Y2AuMg (space group Fm-3m, no. 225), (111) in-plane biaxial strain of -2% by PET-OMat-S (machine-learned potential) => cell volume per atom 24.3 Å³ per atom
SrPd2Pb2 (space group P4/nmm, no. 129) by DFT (r2SCAN) => cell volume per atom 25.1 Å³ per atom
TaSe2 (space group Fmm2, no. 42), (010) in-plane biaxial strain of -2% by r2SCAN+D3(BJ) => cell volume per atom 21.6 Å³ per atom; vs lab value: unstrained TaSe2 (P63/mmc): volume 21.58 Å³/atom (diffraction)
Ta2Mo5 (space group I4/mmm, no. 139) by vdW-DF3-opt1 => cell volume per atom 16.0 Å³ per atom